DFT results

tetragonal Zn2SnGeN4 (I-42m, No. 121)
functional: HSE
calculated least direct gap: 1.78 eV

rhombohedral BaCo2MnO6 (R-3, No. 148)
functional: r²SCAN+U
volume: 13 Å³/atom

Ba3Ir2O9 (R3m)
functional: r²SCAN
bulk modulus: 72 GPa

trigonal In3O2 (P-3m1, No. 164)
functional: r²SCAN
density: 6.85 g/cm³
energy above competing phases: 50 meV/atom
cohesive energy: 3.76 eV/atom
states at Fermi level: 0.15 per eV per atom

CdZnSn2Sb4 (I-4)
functional: r²SCAN+rVV10 with the gap of HSE06, with independent particles
film's extinction coefficient k at 193 nm: 2.29
film's refractive index n at 193 nm: 0.97

hexagonal Lu2ZnS4 (P63mc, No. 186), gap: HSE06, wavelength: 400, thickness: 500
functional: r²SCAN with independent particles and HSE06's gap
spread of the onset of absorption between polarisations: 0.06 eV
absorption coefficient at 400 nm: 0.57 per μm
limiting solar efficiency of a film 500 nm thick: 9.1 %
electronic permittivity by independent particles: 5.72

trigonal In2GaAlTe4 (P3m1, No. 156)
functional: r²SCAN
magnetic moment: 0.0 μB/atom

AcSn3 (Pm-3m), (111) surface
functional: DFT-LDA
surface energy: 0.6 J/m2

Rb3Sc(PO4)2 (P-3m1)
functional: r²SCAN
magnetic moment: 0.0 μB/atom

orthorhombic In4S3 (Cmc21, No. 36)
functional: r²SCANh
magnetic moment: 0.0 μB/atom

cubic MnFe3Co4 (Im-3m, No. 229)
functional: r²SCAN
density: 8.27 g/cm³
energy above competing phases: -2 meV/atom
cohesive energy: 4.74 eV/atom
states at Fermi level: 0.17 per eV per atom

orthorhombic LaCuO3 (Pnma, No. 62)
functional: r²SCAN+U
volume: 13 Å³/atom
expt.: LaCuO3 (P4/mmm): volume 11.59 Å³/atom (diffraction)

orthorhombic V2SiO4 (Pnma, No. 62)
functional: r²SCAN+U
formation energy: -2.6 eV/atom

tetragonal ordered Mg0.2Cd0.8Se (I-4, No. 82)
functional: r²SCAN+rVV10
magnetic moment: 0.0 μB/atom

monoclinic Ca2InGa2Si3O12F (P21/m, No. 11)
functional: r²SCAN
magnetic moment: 0.0 μB/atom

orthorhombic GeMoO4 (Cmmm, No. 65)
functional: r²SCAN
bulk modulus: 258 GPa

antiperovskite Sc3InB (Pm-3m, No. 221)
functional: r²SCAN
density: 4.21 g/cm³
energy above competing phases: 83 meV/atom
states at Fermi level: 0.83 per eV per atom

trigonal SbTe2 (P-3m1, No. 164), (20-21) slab
functional: r²SCAN+rVV10
remark: perhaps lowered by a distortion
surface energy: 0.3 J/m2

rhombohedral Ca4ZrN3 (R-3m, No. 166)
functional: r²SCAN
magnetic moment: 0.0 μB/atom

tetragonal ordered In0.5Al0.5Te (I4/mcm, No. 140), (110) slab
functional: r²SCAN+rVV10
ionization potential: 4.5 eV

triclinic Sm2Zr3O9 (P-1, No. 2)
functional: r²SCAN
lowest optical vibration at Γ: 71 cm⁻¹
highest vibration at Γ, with the longitudinal shift: 795 cm⁻¹

Ti9SiO20 (I-4)
functional: r²SCANh
volume: 11 Å³/atom

orthorhombic Ti2Nb4SnTe (Pmmm, No. 47)
functional: r²SCAN+rVV10
remark: the magnetic order is undecided
magnetic moment: 0.0 μB/atom

orthorhombic BeAlB4 (Cmcm, No. 63), (010) slab
functional: r²SCAN+rVV10
work function: 3.1 eV

orthorhombic HgZn2S3 (Fdd2, No. 43)
functional: r²SCAN's bands fitted to HSE06's (with spin-orbit coupling)
band gap of the bands used, in HSE06 with spin-orbit coupling: 2.09 eV

tetragonal BaMgSi (P4/nmm, No. 129)
functional: r²SCAN
formation energy: -0.5 eV/atom

tetragonal CsRh2P2 (I4/mmm, No. 139)
functional: r²SCAN
shear modulus: 40 GPa
Young's modulus: 99 GPa

monoclinic La2Fe2Si2N (C2/m, No. 12)
functional: r²SCAN
shear modulus: 50 GPa
Young's modulus: 126 GPa

TlPb (P63/mmc)
functional: r²SCAN
density: 11.17 g/cm³
energy above competing phases: 19 meV/atom
cohesive energy: 2.45 eV/atom
states at Fermi level: 0.52 per eV per atom

Cs4VSe4 (I41/acd)
functional: r²SCAN
formation energy: -1.3 eV/atom

Ba9Sn5Br16 (P3m1)
functional: r²SCAN
contrast of the reflectance between polarisations at 555 nm: 2 points

monoclinic CeHf7O16 (P2, No. 3), temperature: 300
functional: Boltzmann equation in the hybrid HSE06
mean lattice thermal conductivity at 300 K by the Boltzmann equation in HSE06: 7.17 W/(m K)
lattice thermal conductivity in its worst direction at 300 K by the Boltzmann equation in HSE06: 4.63 W/(m K)
ratio of the best direction's lattice thermal conductivity to the worst's at 300 K by the Boltzmann equation in HSE06: 1.84
mean width of the phonons, as a share of their frequency, at 300 K by the Boltzmann equation in HSE06: 1.64 %
share of the lattice thermal conductivity that is tunnelling between modes at 300 K by the Boltzmann equation in HSE06: 7.59 %